Calculated properties

Formula  Symmetry  Case  Theory  Result  experiment
tetragonal Ti2ZrNi4Sb4  I-42m  +3% [100]/[001] shear strain  hybrid DFT (HSE06)  calculated minimum vertical band gap 1.354 eV; strain energy per atom 3.487 meV/atom; τ 1.990 GPa  -
tetragonal Ag2CdZrS4  I-42m  -  DD-r2SCANH  calculated minimum vertical band gap 2.928 eV  -
trigonal potassium hexachlorotitanate  P-3m1  -  DFT (LDA)  calculated minimum vertical band gap 1.899 eV  -
orthorhombic LaScS3  Cmcm  lattice fixed to that of LaYS3  DD-RSH-CAM  calculated minimum vertical band gap 2.322 eV  -
CaMg2CdO4  Cmmm  +1.5% biaxial strain in the (001) plane  DFT (r2SCAN)  calculated minimum vertical band gap 3.443 eV  -
trigonal Hf4ZrS5Se5  P3m1  -  DFT (LDA)  calculated minimum vertical band gap 0.884 eV  -
chalcopyrite CuGaTe2  I-42d  -3% uniaxial strain along [110]  hybrid DFT (HSE06)  calculated minimum vertical band gap 1.249 eV; strain energy per atom 5.885 meV/atom; applied uniaxial stress (σ > 0 for tension) -2.298 GPa  unstrained CuGaTe2 (chalcopyrite, I-42d): band gap = 1.18 eV
rhombohedral MgZnSe2  R3m  ε_biax = -1.2% in the (0001) plane  RS-DDH  calculated minimum vertical band gap 2.933 eV  -
trigonal CaBi2O6  P-31m  -  hybrid DFT (HSE06)  calculated minimum vertical band gap 3.082 eV  -
monoclinic Ga4NP2As  Cm  -  hybrid DFT (HSE06)  calculated minimum vertical band gap 0.422 eV  -
layered lithium niobite  -  uniaxially strained by +1% along [11-20]  DFT-PBEsol  calculated minimum vertical band gap 1.552 eV  -
monoclinic MgCdHg2Te4  Pm  -  DD-r2SCANH+SOC  calculated minimum vertical band gap 1.008 eV  -
monoclinic InGeS3  C2/m  ε_biax = -1% in the (001) plane  HISS  calculated minimum vertical band gap 2.268 eV  -
tetragonal BeHgGeTe4  I-4  -  r2SCAN0  calculated minimum vertical band gap 1.976 eV  -
rhombohedral Na2LiRhCl6  R3  -  hybrid DFT (HSE06)  calculated minimum vertical band gap 3.731 eV  -
triclinic RbAsCl3F  P1  -  AM05  calculated minimum vertical band gap 3.456 eV  -
cubic Au3TaS4  P-43m  -  GW (G0W0@r2SCAN)  calculated minimum vertical band gap 1.826 eV  -
MgY2F8  C2/m  -1.5% uniaxial strain along [010]  DFT (LDA)  calculated minimum vertical band gap 7.184 eV  -
Ag2CdGeS4  I-42m  -1% uniaxial strain along [100]  DFT (LDA)  calculated minimum vertical band gap 0.384 eV  unstrained Ag2CdGeS4 (Pna21): band gap = 2.32 eV (UV/vis/NIR diffuse reflectance)
tetragonal LiCuGa2Se4  I-42m  -  DFT (r2SCAN)  calculated minimum vertical band gap 0.891 eV  -
NiAs-type barium monoxide  P6_3/mmc  initially P63/mmc  hybrid DFT (HSE06)  calculated minimum vertical band gap 3.786 eV  BaO (NaCl type, Fm-3m): smallest direct gap = 3.98 eV (single crystal, 2 K, direct gap at X point)
tetragonal Pb2TiZrO6  P4mm  -  SCAN  calculated minimum vertical band gap 2.604 eV  -
MgCaO2  R-3m  -2.4% biaxial strain in the (0001) plane, other dimensions held  r2SCANh  calculated minimum vertical band gap 6.460 eV  -
trigonal InGa5P6  P31m  -  DFT (r2SCAN)  calculated minimum vertical band gap 1.617 eV  -
trigonal InAl2N3  P3m1  uniaxially strained by -1% along [0001]  DD-PBE0  calculated minimum vertical band gap 2.546 eV  -
monoclinic TlAlCl2F4  C2/m  -  CAM-B3LYP  calculated minimum vertical band gap 6.059 eV  -
rock-salt cadmium sulphide  -  ε_biax = +1% in the (111) plane  hybrid DFT (HSE06)  calculated minimum vertical band gap 2.595 eV  unstrained CdS (P63mc): band gap = 2.42 eV (bulk)
cubic Ba2TiPtO6  Fm-3m  -  TASK  calculated minimum vertical band gap 1.266 eV  -
trigonal SrH2CdO2Cl2  P3m1  -  hybrid DFT (HSE06)  calculated minimum vertical band gap 4.750 eV  -
rhombohedral Mg2Hg2Se3Te  R3m  ε_biax = +2% in the (11-20) plane  hybrid DFT (HSE06)  calculated minimum vertical band gap 0.679 eV; strain energy per atom 5.510 meV/atom; average in-plane normal stress (+ tensile, − compressive) 1.492 GPa  -
orthorhombic InAl4As3Sb2  Imm2  -  LAK  calculated minimum vertical band gap 1.553 eV  -
orthorhombic InGa4Sb5  Imm2  -  hybrid DFT (HSE06)  calculated minimum vertical band gap 0.565 eV  -